Calculated properties

1. Hf$_{4}$CuNi$_{3}$Ge$_{8}$ [I$\bar{4}$2m, No. 121]: DFT-PBEsol volume per atom 15.6 Å^3/atom
2. ordered GeS$_{0.25}$Se$_{0.25}$Te$_{0.5}$ [I$\bar{4}$2m, No. 121]: DFT (LDA) volume per atom 27.3 Å^3/atom
3. GdMgAsO [P4/nmm, No. 129]: DFT-PBEsol volume per atom 18.3 Å^3/atom
4. Sr$_{2}$SnI$_{6}$ [R$\bar{3}$m, No. 166], at 1 GPa: PET-OMAD-S+D3(BJ) (machine-learned potential) volume per atom 37.3 Å^3/atom
5. Na2TeF6 [P-31m], P-31m order with 33% unlike pairs: DFT (LDA) volume per atom 11.9 Å^3/atom
6. SnPb$_{4}$S$_{2}$Te$_{3}$ [I4mm, No. 107]: DFT-r2SCAN volume per atom 31.6 Å^3/atom
7. bismuth indate (BiInO$_{3}$) [Pna2$_{1}$, No. 33], +1.5% biaxial strain in the (100) plane: DFT-PBEsol volume per atom 14.2 Å^3/atom [measured: unstrained BiInO3 (Pna21): volume 13.99 Å³/atom (diffraction)]
8. LaCoGe$_{3}$ [I4mm, No. 107]: DFT-HSE06 volume per atom 18.3 Å^3/atom [measured: volume 18.67 Å³/atom (diffraction)]
9. TaAu$_{2}$Cu [P4/mmm, No. 123]: mBEEF volume per atom 15.4 Å^3/atom
10. BaZrTi$_{2}$O$_{7}$ [C2, No. 5]: r2SCAN-L volume per atom 15.3 Å^3/atom
11. Au$_{5}$Bi [P2/m, No. 10]: WC volume per atom 18.9 Å^3/atom
12. RbAg3Br6 [Cmmm]: DFT-r2SCAN volume per atom 30.7 Å^3/atom
13. Rh$_{4}$Ni$_{5}$ [I4/mmm, No. 139]: DFT-r2SCAN volume per atom 12.2 Å^3/atom
14. RbYIn$_{2}$Br$_{6}$ [R3, No. 146]: DFT-PBEsol volume per atom 38.1 Å^3/atom
15. indium disilicate (In$_{2}$Si$_{2}$O$_{7}$) [P2$_{1}$/m, No. 11], +1.5% uniaxial strain along [100]: DFT-r2SCAN volume per atom 11.8 Å^3/atom [measured: unstrained In2Si2O7 (C2/m): volume 11.89 Å³/atom (300 K, diffraction)]
16. ordered HfGe$_{0.5}$Si$_{0.5}$O$_{4}$ [I$\bar{4}$, No. 82], +0.5% biaxial strain in the (001) plane: DFT-r2SCAN volume per atom 10.0 Å^3/atom